DFT results

At the PBEsol level, Ti2GeO [R3m] shows a lowest optical-branch frequency at the BZ center (negative for an imaginary mode) of 107.4 cm⁻¹.
At the r²SCAN+rVV10 level, Hf2CoZnGe2 [No. 156] shows a D(E) averaged from about 0.2 eV below to about 0.2 eV above EF of 0.528 states/eV per atom.
According to optB86b-vdW+SOC, L12 Ni3Al (+1.6% biaxial strain in (001), no Poisson relaxation) has a D(E) averaged from about 0.2 eV below to about 0.2 eV above EF of 0.937 states/eV per atom, a largest local magnetic moment (spin contribution) of 0.247 μ_B and a largest absolute orbital contribution to an atom's magnetic moment of 0.016 μ_B. As measured, unstrained Ni3Al (cubic Cu3Au type (L1_2), Pm-3m) has an ordered moment of 0.075 μB (for Ni, magnetisation).
According to r2SCAN, MgLi2SiSe4 [No. 31] has an E_f of -1.14 eV/atom.
According to PBEsol, Cu2In [No. 15] (-1.2% biaxial strain parallel to (010)) has a cell volume per atom of 14.4 Å³ per atom.
According to PBEsol, Ta2MoW5 [No. 115] has a bulk modulus of 290 GPa.
At the MS-B86bl level, MnNiIrSn [No. 47] shows a net magnetic moment μ of 1.09 μ_B/atom.
At the PBEsol level, KTlS [P3m1] shows a cell volume per atom of 31.0 Å³ per atom.
At the r2SCAN level, In3AlAs2P2 [No. 42] (remark: without LO-TO splitting) shows a maximum zone-center phonon frequency (no LO-TO splitting) of 395 cm⁻¹.
At the HSE06 level, Ga [P-1] shows a D(E) averaged from about 0.4 eV below to about 0.4 eV above EF of 0.316 states/eV per atom.
According to r2SCAN, Rb2CaZnF6 [No. 225] has a static εr of 7.8.
At the r2SCAN level, Cu2As [No. 129] shows a cell volume per atom of 14.0 Å³ per atom. As measured, Cu2As (P4/nmm) has a volume of 14.21 Å³/atom (diffraction).